DFT results

## C [Fmmm, #69], isolated sheet, 2 ML
PBE0 results
calculated E<sub>gap</sub>: 0.00 eV
experiment: C (graphene): band gap 0.5 eV (monolayer, film, epitaxial layer periodically bonded to SiC substrate, grown at 1360 C; not free-standing graphene, angle-resolved photoemission)

## ordered Si<sub>0.5</sub>Ge<sub>0.125</sub>Sn<sub>0.375</sub> [Pmm2, #25]
SCAN results
calculated E<sub>gap</sub>: 0.00 eV

## (100) Cu<sub>5</sub>Ni<sub>2</sub> surface [C2/m, #12], film 12.3 angstroms in thickness
PBE results
calculated E<sub>gap</sub>: 0.00 eV

## ordered InSe<sub>0.5</sub>S<sub>0.5</sub> [Cm, #8]
HSE06@PBE results
calculated E<sub>gap</sub>: 1.83 eV

## ordered In<sub>0.25</sub>Ga<sub>0.5</sub>Al<sub>0.25</sub>As [Cm, #8]
HSEsol results
calculated E<sub>gap</sub>: 0.82 eV

## (11-20) ordered Ga<sub>0.75</sub>Al<sub>0.25</sub>As<sub>0.5</sub>Sb<sub>0.5</sub> surface [P3m1, #156], film 6.3 angstroms in thickness
PBE results
calculated E<sub>gap</sub>: 0.50 eV

## (10-10) SSn<sub>3</sub>Te<sub>2</sub> surface [P-3m1, #164], film 15.0 angstroms in thickness
PBEsol results
remark: doubtful: the gap is so narrow that the bands may be crossed or inverted
calculated E<sub>gap</sub>: 0.08 eV

## In3GaAs2Sb2 [Cm], (010) surface, 8.8 Å film
HSE06 results
calculated E<sub>gap</sub>: 1.38 eV

## ordered W<sub>0.5</sub>Mo<sub>0.5</sub>Si<sub>2</sub> [P-1, #2]
PBEsol results
calculated E<sub>gap</sub>: 0.00 eV

## PbSe, (001) surface slab, ~9 Å thick, outermost Pb replaced by Sn
PBEsol results
calculated E<sub>gap</sub>: 0.25 eV

## La3Rh3SnSb2 [Amm2]
r2SCAN results
calculated E<sub>gap</sub>: 0.00 eV

## AsY, (001) surface slab, ~12 Å thick, outermost Y replaced by La
HSE06 results
remark: doubtful: the step to a band edge, which was taken from another method's bands, may not hold here
calculated E<sub>gap</sub>: 0.00 eV

## As<sub>8</sub>Ga<sub>2</sub>In<sub>8</sub>NP [C2, #5]
MS2 results
calculated E<sub>gap</sub>: 0.00 eV

## ordered GaSe<sub>0.5</sub>S<sub>0.5</sub> [Pmn2<sub>1</sub>, #31]
HSE06@PBE results
calculated E<sub>gap</sub>: 1.98 eV

## (110) zinc blende Sn<sub>0.5</sub>Ge<sub>0.5</sub> surface, film thickness: 4.3 Å, termination: H
vdW-DF-cx results
calculated E<sub>gap</sub>: 1.49 eV

## (100) CMo<sub>2</sub>N<sub>3</sub>Ti<sub>2</sub> surface [Imm2, #44], film 5.7 angstroms in thickness
r2SCAN results
calculated E<sub>gap</sub>: 0.00 eV

## (100) ordered Hf<sub>0.5</sub>Ti<sub>0.5</sub>GeSi surface [C2, #5], film 8.8 angstroms in thickness
optB86b-vdW results
calculated E<sub>gap</sub>: 0.00 eV

## ordered NbAs<sub>0.5</sub>P<sub>0.5</sub> [Pmm2, #25]
HSE06 results
calculated E<sub>gap</sub>: 0.00 eV

## Cl<sub>3</sub>Mn [P3<sub>2</sub>12, #153], isolated sheet, 1 ML
HSE06 results
remark: not the ground state
calculated E<sub>gap</sub>: 1.97 eV

## BiSbSnTe<sub>4</sub> [R3m, #160]
HSE06 results
calculated E<sub>gap</sub>: 0.49 eV

## MgAg3, (111) film, about 7 Å thick, with Pb for the outermost Mg
LDA results
calculated E<sub>gap</sub>: 0.00 eV

## orthorhombic GeS [Pnma, #62], isolated sheet, 3 ML
LDA results
calculated E<sub>gap</sub>: 1.32 eV
experiment: GeS (Pnma): band gap 1.6 eV (nanostructure, 60 layers, absorption edge)

## ScAlO3 [R3c], (11-20) surface, 10.2 Å film
LDA results
calculated E<sub>gap</sub>: 3.79 eV

## O<sub>6</sub>PbSr<sub>2</sub>Ti [I4/m, #87]
HSE06 results
calculated E<sub>gap</sub>: 3.14 eV